Computed values

- MoCr3 intermetallic (space group Cmcm, orthorhombic): LDA density of states within about 0.2 eV of the Fermi level 0.768 states/eV per atom
- lithium lutetium oxide LiLuO2 (space group I41/amd, tetragonal), (110) plane strained biaxially by +1.5%, remaining dimensions unchanged: LDA (VWN) computed band gap 3.66 eV
- MgTiNi4 (space group F-43m): SevenNet-l3i5 (machine-learned potential) formation energy -0.35 eV per atom
- cadmium aluminum carbide CdAl2C (space group P63/mmc, hexagonal): HSE06 (remark: doubtful: it includes the strain energy of another functional's geometry) formation energy 0.03 eV per atom
- VCrNi12In2 (space group I4/mmm): PBEsol volume 11.5 Å³ per atom
- NbRu2CoAl2 intermetallic (space group Pmma, orthorhombic): SevenNet-0 (machine-learned potential) bulk modulus 219 GPa
- potassium manganese chloride (space group Pm-3m, cubic), (111) plane strained biaxially by -3%, remaining dimensions unchanged: HSE06 computed band gap 5.55 eV
- hafnium tin oxide Hf3SnO2 (space group C2/m, monoclinic): r²SCAN density of states within about 0.4 eV of the Fermi level 0.353 states/eV per atom
- Ti2Sn3S6Se4 (space group P3m1, trigonal): r2SCAN+D3(BJ) lattice constant a 3.630 Å, lattice constant c 29.89 Å, density 4.673 g/cm³, mean distance to the nearest neighbour 2.548 Å
- C5H10N2NiO8 (space group P-1, triclinic), at 2 gigapascals: rVV10 largest spin moment on one atom 1.625 μB
- magnesium tin oxide Mg6SnO8 (space group Fm-3m, cubic), (001) in-plane biaxial strain of +0.75%: r²SCAN energy relative to the unstrained cell 0.789 meV/atom, mean in-plane stress, positive in tension 1.913 GPa
- La4RhZn3 intermetallic (space group Pmm2, orthorhombic): PBEsol (remark: without LO-TO splitting) highest zone-center phonon 179 cm⁻¹
- titanium vanadium niobium oxide TiV2NbO8 (space group C222, orthorhombic): PBEsol formation energy -2.68 eV per atom
- Y2Pt4In3 intermetallic (space group P-3m1, trigonal): HSE06 (remark: doubtful: it includes the strain energy of another functional's geometry) formation energy -0.94 eV per atom
- Y3Pt2Au3 intermetallic (space group P-62m, hexagonal): r²SCAN formation energy -1.10 eV per atom
- Sr5CaAl4 intermetallic (space group P4/mmm, tetragonal): r²SCAN volume 34.5 Å³ per atom
- Cs2AuI3Br2 (space group P-1, triclinic): GW (G0W0 from r2SCAN) computed band gap 0.95 eV
- strontium magnesium selenide Sr2MgSe3 (space group P-3m1, trigonal), fixed Sr2MgS3 cell: TASK hole mass (harmonic mean over directions) 0.468 m_e
- chalcopyrite CdGeAs2 (space group I-42d): HSE12 computed band gap 0.84 eV; vs measured: band gap = 0.57 eV
- NaYSSe (space group R3m, rhombohedral): HSE06 computed smallest direct gap 3.835 eV, median energy of the optical transitions 7.004 eV
- Hf2S3Se (space group C2/m, monoclinic): HSE06+D3(BJ) computed band gap 1.33 eV
- CdGd3O (space group R-3m), -2% uniaxial strain along [0001]: r²SCAN density of states within about 0.4 eV of the Fermi level 0.642 states/eV per atom, largest spin moment on one atom 7.099 μB, energy relative to the unstrained cell 3.204 meV/atom, uniaxial stress, positive in tension -2.307 GPa
- calcium indium vanadium fluoride CaInVF6 (space group P312, trigonal), uniaxial [0001] strain of +2%: r²SCAN magnetic moment 0.22 μB per atom
- C2H7NS (space group Cc, monoclinic), at 3 gigapascals: HSE06+D3 lattice constant a 5.016 Å, density 1.423 g/cm³, mean distance to the nearest neighbour 1.139 Å, shortest distance from C to its first shell of neighbours 1.089 Å, longest distance from C to its first shell of neighbours 1.092 Å, change in volume -12.82 %; vs measured: C2H7NS (Cc): a = 5.187, b = 9.311, c = 8.847 Å (193 K, X-ray diffraction, on the paper's own axes)